Cu₃AlRh₂O₆ in #12; DFT (PBEsol); Voigt–Reuss–Hill shear modulus: 54.91 GPa; VRH Young's modulus: 149.8 GPa; maximum zone-centre vibrational frequency of the computational cell: 694.4 cm^-1; ΔE_mix vs. R3̄m CuRhO₂ and R3̄m CuAlO₂: -0.596 meV atom⁻¹; polycrystalline Poisson's ratio ν (Hill average): 0.364; longitudinal wave velocity of the polycrystalline aggregate: 6.267 km/s
rhombohedral silver bismuth diselenide in #166; DFT (PBEsol); Voigt–Reuss–Hill shear modulus: 22.31 GPa; VRH Young's modulus: 60.45 GPa; elastic constant C11: 106.7 GPa; elastic constant C12: 53.46 GPa; elastic constant C13: 56.61 GPa; elastic constant C33: 81.52 GPa
Hf₄CN₃ in #221; DFT (PBEsol); Voigt–Reuss–Hill shear modulus: 187.2 GPa; VRH Young's modulus: 460.6 GPa; maximum zone-centre vibrational frequency of the computational cell: 586.4 cm^-1; polycrystalline Poisson's ratio ν (Hill average): 0.230; longitudinal wave velocity of the polycrystalline aggregate: 6.218 km/s; polycrystalline transverse sound velocity: 3.681 km/s
cubic ruthenium ditelluride; PET-OMAD-S (machine-learned potential); Voigt–Reuss–Hill shear modulus: 69.85 GPa; VRH Young's modulus: 173.2 GPa; elastic constant C11: 227.1 GPa; elastic constant C12: 53.23 GPa; elastic constant C44: 60.32 GPa; polycrystalline Poisson's ratio ν (Hill average): 0.240
CdTe (cadmium(II) telluride); DFT (PBEsol); Voigt–Reuss–Hill shear modulus: 13.89 GPa; VRH Young's modulus: 37.48 GPa; elastic constant C11: 52.60 GPa; elastic constant C12: 35.92 GPa; elastic constant C44: 19.55 GPa; polycrystalline Poisson's ratio ν (Hill average): 0.349 [experiment: shear modulus 14.2 GPa, Young's modulus 38.4 GPa, C11 53.5 GPa (300 K), C12 36.5 GPa (zinc blende), C44 20.4 GPa (cubic), Poisson's ratio 0.4]
In₃PSb₂ in #44; DFT (PBEsol); Voigt–Reuss–Hill shear modulus: 23.59 GPa; VRH Young's modulus: 60.98 GPa; polycrystalline Poisson's ratio ν (Hill average): 0.292; empirically predicted hardness HV: 3.563 GPa; longitudinal wave velocity of the polycrystalline aggregate: 3.830 km/s; polycrystalline transverse sound velocity: 2.075 km/s
RbN₃ (rubidium azide) in #166; DFT (PBEsol); Voigt–Reuss–Hill shear modulus: 3.89 GPa; VRH Young's modulus: 10.79 GPa; elastic constant C11: 19.56 GPa; elastic constant C12: 9.47 GPa; elastic constant C13: 14.44 GPa
BaAuSb in #194; DFT (PBEsol); Voigt–Reuss–Hill shear modulus: 29.08 GPa; VRH Young's modulus: 73.43 GPa; elastic constant C11: 116.4 GPa; elastic constant C12: 47.85 GPa; elastic constant C13: 27.93 GPa; elastic constant C33: 58.87 GPa
alpha-MgH2 in P42/mnm; DFT (PBEsol); Voigt–Reuss–Hill shear modulus: 32.68 GPa; VRH Young's modulus: 81.01 GPa; elastic constant C11: 68.76 GPa; elastic constant C12: 41.41 GPa; elastic constant C13: 31.24 GPa
Y₄SeS₃ in #221; PET-OMAD-S (machine-learned potential); Voigt–Reuss–Hill shear modulus: 35.56 GPa; VRH Young's modulus: 94.64 GPa; maximum zone-centre vibrational frequency of the computational cell: 278.0 cm^-1; ΔE_mix vs. Fm3̄m YS and Fm3̄m YSe: 17.42 meV atom⁻¹; polycrystalline Poisson's ratio ν (Hill average): 0.331; longitudinal wave velocity of the polycrystalline aggregate: 5.178 km/s
NaP₃ in #166; DFT (PBEsol); Voigt–Reuss–Hill shear modulus: 1.69 GPa; VRH Young's modulus: 4.87 GPa; elastic constant C11: 16.30 GPa; elastic constant C12: 13.27 GPa; elastic constant C13: 10.38 GPa
AlB2-type magnesium diboride; PET-OMAD-S (machine-learned potential); Voigt–Reuss–Hill shear modulus: 121.8 GPa; VRH Young's modulus: 288.7 GPa; elastic constant C11: 442.8 GPa; elastic constant C12: 77.44 GPa; elastic constant C13: 16.31 GPa; elastic constant C33: 305.4 GPa [experiment: shear modulus 115.6 GPa (polycrystal, 295 K, resonant ultrasound spectroscopy), Young's modulus 272.5 GPa (ceramic, resonant ultrasound spectroscopy)]
LiGaGe in F-43m; PET-OMAD-S (machine-learned potential); Voigt–Reuss–Hill shear modulus: 36.49 GPa; VRH Young's modulus: 89.08 GPa; elastic constant C11: 94.03 GPa; elastic constant C12: 32.72 GPa; elastic constant C44: 40.99 GPa; polycrystalline Poisson's ratio ν (Hill average): 0.221
Cd₂TiSnO₆ in #146; DFT (PBE); Voigt–Reuss–Hill shear modulus: 42.40 GPa; VRH Young's modulus: 115.3 GPa; maximum zone-centre vibrational frequency of the computational cell: 621.4 cm^-1; ΔE_mix vs. R3̄ CdTiO₃ and R3̄ CdSnO₃: 25.79 meV atom⁻¹; polycrystalline Poisson's ratio ν (Hill average): 0.360; longitudinal wave velocity of the polycrystalline aggregate: 5.551 km/s
In2AlN3 in P-3m1; DFT (PBEsol); Voigt–Reuss–Hill shear modulus: 117.1 GPa; VRH Young's modulus: 294.3 GPa; elastic constant C11: 365.7 GPa; elastic constant C12: 136.5 GPa; elastic constant C13: 96.94 GPa
NbTaN₂ in #164; MACE-MPA-0 (machine-learned potential); Voigt–Reuss–Hill shear modulus: 166.1 GPa; VRH Young's modulus: 436.9 GPa; elastic constant C11: 626.9 GPa; elastic constant C12: 286.6 GPa; elastic constant C13: 257.6 GPa; elastic constant C33: 690.9 GPa